When unstrained BaSe (Fm-3m) is measured, the volume is 35.94 Å³/atom (diffraction). rock-salt BaSe in Fm-3m (+1.5% biaxial strain in the (001) plane) was studied in DFT-PBE, where its cell volume per atom equals 38.0 Å^3/atom. MoWO5 in I4mm, no. 107 was studied in SevenNet-l3i5 (machine-learned potential), where its cell volume per atom equals 19.1 Å^3/atom. Within PET-OMat-S+D3(BJ) (machine-learned potential), NaFeN in P63mc, no. 186 (+1% isotropic strain within the (10-10) plane) is found to have a cell volume per atom of 12.7 Å^3/atom. YIn2GaN4 in Cm, no. 8 was studied in PET-MAD-S 1.6+D3(BJ) (machine-learned potential), where its cell volume per atom equals 15.0 Å^3/atom. Experimentally, SiO2 (P41212) has a volume of 14.27 Å³/atom (diffraction). Within PET-MAD-S 1.6 (machine-learned potential), alpha-cristobalite SiO2 is found to have a cell volume per atom of 14.4 Å^3/atom. Ag6CoO4 in P63mc, no. 186 was studied in PBE+U, where its cell volume per atom equals 14.4 Å^3/atom. Within PET-OMat-S (machine-learned potential), K5Cl4I in R-3m, no. 166 (under 1 GPa pressure) is found to have a cell volume per atom of 33.0 Å^3/atom. Within DFT-r2SCAN, HgSTe4 in Pmmn, no. 59 (under 3 GPa pressure) is found to have a cell volume per atom of 27.6 Å^3/atom. In experiments on Na2O (Fm-3m) at ambient pressure, the volume is 14.25 Å³/atom (diffraction). Within DFT (LDA), Na2O in Pn-3m (at 2 GPa) is found to have a cell volume per atom of 18.8 Å^3/atom. Zn3S2Se in P3m1, no. 156 was studied in Stillinger-Weber (force field), where its cell volume per atom equals 20.9 Å^3/atom. Measurements on AuCd3 (P63cm) find a volume of 20.38 Å³/atom (diffraction). AuCd3 in Pm-3m, no. 221 was studied in DFT-PBEsol, where its cell volume per atom equals 19.2 Å^3/atom. Zn2SSe in P-4m2, no. 115 (-1% isotropic strain within the (001) plane) was studied in DFT (LDA), where its cell volume per atom equals 19.7 Å^3/atom. Within DFT-PBEsol, Ga4AlPAs4 in Cm, no. 8 (+0.75% isotropic strain within the (001) plane) is found to have a cell volume per atom of 22.4 Å^3/atom. Within MACE-MPA-0 (machine-learned potential), MgCd2HgSe4 in Pmm2, no. 25 (under uniaxial strain of -3% in the [010] direction) is found to have a cell volume per atom of 29.3 Å^3/atom. Within SevenNet-0+D3(BJ) (machine-learned potential), HfZrO4 in Pc is found to have a cell volume per atom of 11.3 Å^3/atom. Within PET-OMat-S (machine-learned potential), SiGe in P3m1 (-0.75% uniaxial strain along [0001]) is found to have a cell volume per atom of 21.9 Å^3/atom.